Computed values

* AuGeAs2 (space group C2/m), +3% biaxial strain in the (100) plane: r²SCAN (remark: without LO-TO splitting) highest Γ-point phonon frequency 248 cm^-1
* FeHfInIr (space group #216): PET-MAD-S 1.6 (machine-learned potential) (remark: without LO-TO splitting) highest Γ-point phonon frequency 211 cm^-1
* Cd5MgS6 (space group C2/m): r²SCAN (remark: without LO-TO splitting) highest Γ-point phonon frequency 285 cm^-1
* CuIn₃S₂Sb₂ (space group #115): SevenNet-l3i5 (machine-learned potential) (remark: without LO-TO splitting) highest Γ-point phonon frequency 247 cm^-1
* LaCuO2 (space group P63/mmc), +0.5% biaxial strain in the (0001) plane: r²SCAN (remark: without LO-TO splitting) highest Γ-point phonon frequency 714 cm^-1 [lab value: unstrained LaCuO2 (3-layer polytype, R-3m): highest zone-centre phonon 652 cm⁻¹ (powder, Raman)]
* IrMgNbRu (space group #216): LDA (remark: without LO-TO splitting) highest Γ-point phonon frequency 335 cm^-1
* HgMgSe₃Zn (space group #156), -1% equibiaxial strain in (112̄0): HSE06 (remark: without LO-TO splitting) highest Γ-point phonon frequency 299 cm^-1
* InGa2AlAs4 (space group Amm2), -2% uniaxial strain along [100]: PBEsol (remark: without LO-TO splitting) highest Γ-point phonon frequency 353 cm^-1
* AuLa₂Pt (space group #166): PBEsol (remark: without LO-TO splitting) highest Γ-point phonon frequency 138 cm^-1
* cubic perovskite O₃SiSr, under uniaxial strain of -1.6% in the [110] direction: PBEsol (remark: without LO-TO splitting) highest Γ-point phonon frequency 661 cm^-1
* Al₄Ba₂Si₃Sn (space group #115): PET-MAD-S 1.6 (machine-learned potential) (remark: without LO-TO splitting) highest Γ-point phonon frequency 314 cm^-1
* Ca₂S₃Sc (space group #164), constrained to the Ca₂YS₃ lattice: r²SCAN (remark: without LO-TO splitting) highest Γ-point phonon frequency 296 cm^-1
* Al₂GaIn₃N₆ (space group #156): PBEsol (remark: without LO-TO splitting) highest Γ-point phonon frequency 779 cm^-1
* Mg3GeN3 (space group R-3): PET-MAD-S 1.6 (machine-learned potential) (remark: without LO-TO splitting) highest Γ-point phonon frequency 785 cm^-1
* In2Al2P3Bi (space group Amm2): PBEsol (remark: without LO-TO splitting) highest Γ-point phonon frequency 413 cm^-1
* Ag₂S₃SeSiZn (space group #8), constrained to the Ag₂CdSiS₃Se lattice: PBEsol (remark: without LO-TO splitting) highest Γ-point phonon frequency 445 cm^-1
* In5P2As2Sb (space group Imm2): r²SCAN (remark: without LO-TO splitting) highest Γ-point phonon frequency 305 cm^-1
* CoFeSiTa (space group #216): r²SCAN (remark: without LO-TO splitting) highest Γ-point phonon frequency 294 cm^-1
* Hg₄Se₂Te₃Zn (space group #160), -2% equibiaxial strain in (112̄0): GAM (remark: without LO-TO splitting) highest Γ-point phonon frequency 164 cm^-1
* Cd₄Mg₂Se₇Zn (space group #160): PBEsol (remark: without LO-TO splitting) highest Γ-point phonon frequency 314 cm^-1
* Ga₂MnNi₃ (space group #164), +0.75% equibiaxial strain in (0001): SevenNet-0 (machine-learned potential) (remark: without LO-TO splitting) highest Γ-point phonon frequency 228 cm^-1
* AsBaBrMg (space group #129), -1% equibiaxial strain in (110): HSE06 (remark: without LO-TO splitting) highest Γ-point phonon frequency 272 cm^-1
* awaruite (FeNi₃), +2.4% equibiaxial strain in (001): MACE-MPA-0 (machine-learned potential) (remark: without LO-TO splitting) highest Γ-point phonon frequency 261 cm^-1
* CsRb3Tl2Ag2Te4 (space group Pm): PBE0-1/3 (remark: without LO-TO splitting) highest Γ-point phonon frequency 138 cm^-1
* NbRu3 (space group P63/mmc): r²SCAN (remark: without LO-TO splitting) highest Γ-point phonon frequency 223 cm^-1
* Mg3Te2Se (space group Immm): PBEsol+D3(BJ) (remark: without LO-TO splitting) highest Γ-point phonon frequency 244 cm^-1
* MgS₂Te₂Zn₃ (space group #160): r²SCAN (remark: without LO-TO splitting) highest Γ-point phonon frequency 331 cm^-1
* CaCoP₂Rh (space group #119), +1.5% shear, axes [110] and [001]: PBEsol (remark: without LO-TO splitting) highest Γ-point phonon frequency 376 cm^-1
* Pt3SeS3Te2 (space group P3m1), +2.4% biaxial strain in the (0001) plane: r2SCAN+D3(BJ) (remark: without LO-TO splitting) highest Γ-point phonon frequency 296 cm^-1
* HgSSe₄Zn₄ (space group #160): Stillinger-Weber (force field) (remark: without LO-TO splitting) highest Γ-point phonon frequency 431 cm^-1
* AgCuLa₂ (space group #38): HSE06 (remark: without LO-TO splitting) highest Γ-point phonon frequency 129 cm^-1
* AlO₄W (space group #65), +2% equibiaxial strain in (001), other strain components zero: r²SCAN (remark: without LO-TO splitting) highest Γ-point phonon frequency 833 cm^-1